DFT-r2SCAN predicts that orthorhombic LuGd2SbO7 in Imma, no. 74 has a net magnetic moment μ of 0.00 μ_B/atom.
r²SCAN+U predicts that KMn(SO4)2 in P-1 has a net magnetic moment μ of 0.33 μ_B/atom.
r²SCAN+U predicts that monoclinic Mn2CuTl3Cl9 in C2/m, no. 12 has a net magnetic moment μ of 0.00 μ_B/atom.
DFT-r2SCAN gives tetragonal FeLa2BaS5 in I4/mcm, no. 140 a net magnetic moment μ of 0.00 μ_B/atom.
DFT-r2SCAN predicts that MoCoZn2 in P4mm has a net magnetic moment μ of 0.00 μ_B/atom.
DFT-r2SCAN predicts that cubic ZnAuPdNi in F-43m, no. 216 has a net magnetic moment μ of 0.00 μ_B/atom.
DFT-r2SCAN predicts that hexagonal ZrSc6Y2 in P-62m, no. 189 has a net magnetic moment μ of 0.00 μ_B/atom.
DFT-r2SCAN predicts that orthorhombic GdF3 in Pnma, no. 62 has a net magnetic moment μ of 1.75 μ_B/atom. In experiments on GdF3 (Pnma), the saturation moment per atom is 1.75 μB (powder, 2 K, VSM magnetometry).
r²SCAN+rVV10 gives hexagonal NiY6Sb2 in P-62m, no. 189 a net magnetic moment μ of 0.49 μ_B/atom.
r²SCAN+U gives orthorhombic PdCoCa2O5 in Cmc2_1, no. 36 a net magnetic moment μ of 0.00 μ_B/atom.
r²SCAN+rVV10 gives monoclinic C10H12CoN2O8S2 in C2/c, no. 15 a net magnetic moment μ of 0.09 μ_B/atom.
DFT-r2SCAN predicts that orthorhombic PdCuF5 in Immm, no. 71 has a net magnetic moment μ of 0.00 μ_B/atom.